DFT results

triclinic C4H12Br6O4Ta2 [#2], at a pressure of 1 GPa / TASK (remark: doubtful) / harmonic mean of the directional hole effective masses: 4.327 m₀
BaGa2B2O7 [Cmcm] / DFT-PBEsol (remark: doubtful) / harmonic mean of the directional hole effective masses: 2.094 m₀
α-SnSe [Pnma], +2.25% shear strain between [010] and [001] / vdW-DF2 / harmonic mean of the directional hole effective masses: 0.350 m₀; vs measured: unstrained SnSe (orthorhombic Pnma (layered, black-phosphorus-like)): hole mass = 0.2 m_e (Shubnikov-de Haas oscillations)
Mg2Al2Se5 [P-3m1], +3% shear strain between [1-100] and [0001] / DFT-r2SCAN / harmonic mean of the directional hole effective masses: 0.699 m₀
trigonal ordered Ga0.875Al0.125S [#156], (0001)-plane biaxial strain: +2%, cell clamped out of plane / r²SCAN+D3(BJ) / harmonic mean of the directional hole effective masses: 0.658 m₀ / energy difference ΔE with respect to the unstrained lattice: 8.026 meV per atom / ⟨σ_∥⟩ (tension positive): 2.860 GPa
Ca2SnO4 [Pnma] / DFT-PBEsol / harmonic mean of the directional hole effective masses: 1.177 m₀
monoclinic lithium orthovanadate [#13], [010] axis strained uniaxially by -2% / DFT-r2SCAN / harmonic mean of the directional hole effective masses: 1.466 m₀ / energy difference ΔE with respect to the unstrained lattice: 2.178 meV per atom / stress along the uniaxial loading direction (positive for tension): -3.794 GPa
Sc4Al3N7 [R3m] / DFT-r2SCAN / harmonic mean of the directional hole effective masses: 0.463 m₀
CaF2 [Fm-3m], +1% uniaxial strain along [111], other dimensions held / DFT-r2SCAN / harmonic mean of the directional hole effective masses: 2.009 m₀ / energy difference ΔE with respect to the unstrained lattice: 0.559 meV per atom / stress along the uniaxial loading direction (positive for tension): 1.319 GPa
orthorhombic Li8SnPbO8 [#38] / mBJ (remark: doubtful) / harmonic mean of the directional hole effective masses: 3.402 m₀
tetragonal carbon diselenide [#136], at a pressure of 1 GPa / HSE06+D3 (remark: doubtful) / harmonic mean of the directional hole effective masses: 0.731 m₀
orthorhombic ordered Ta0.5Nb0.5N [#44], (001) in-plane biaxial strain of -1% / DFT-PBEsol (remark: doubtful) / harmonic mean of the directional hole effective masses: 0.785 m₀
triclinic C4H5N3O2 [#1], +2% [010] uniaxial strain, lateral dimensions fixed / SOGGA / harmonic mean of the directional hole effective masses: 1.764 m₀
monoclinic Se2S [#4], at a pressure of 8 GPa / DFT (LDA) / harmonic mean of the directional hole effective masses: 0.163 m₀
tetragonal YBiO4 [#141] / DFT-PBEsol (remark: doubtful) / harmonic mean of the directional hole effective masses: 1.548 m₀
orthorhombic ZnSnAsP [#24], [100] axis strained uniaxially by +1.2% / GLLB-SC / harmonic mean of the directional hole effective masses: 0.124 m₀
Mg2In2Se3Te2 [P-3m1], on the lattice of Mg2In2S3Te2 / DFT-r2SCAN / harmonic mean of the directional hole effective masses: 0.300 m₀
epsilon-Bi2O3 [Pccn] / DFT-PBEsol / harmonic mean of the directional hole effective masses: 0.783 m₀
trigonal ordered Cs0.5K0.5Te0.5Se0.5 [#156] / DFT (LDA) (remark: doubtful) / harmonic mean of the directional hole effective masses: 1.318 m₀
tetragonal zirconium dioxide, shear strain of +1.5% between the [001] and [110] directions / MS1 (remark: doubtful) / harmonic mean of the directional hole effective masses: 1.517 m₀
tetragonal ordered MgSn0.5Si0.5As2 [#82], (100) in-plane biaxial strain of -2% / DFT-PBEsol / harmonic mean of the directional hole effective masses: 0.265 m₀ / median energy of optical transitions: 3.607 eV / energy difference ΔE with respect to the unstrained lattice: 4.820 meV per atom / ⟨σ_∥⟩ (tension positive): -1.538 GPa
rhombohedral ordered InP0.5As0.5 [#166] / r²SCAN+D3(BJ) / harmonic mean of the directional hole effective masses: 0.104 m₀
trigonal Ba3Pb2Nb4O15 [#156] / DFT-r2SCAN / harmonic mean of the directional hole effective masses: 1.842 m₀
trigonal ordered Ga0.625Al0.375Te0.125Se0.875 [#156] / r²SCAN+D3(BJ) / harmonic mean of the directional hole effective masses: 0.279 m₀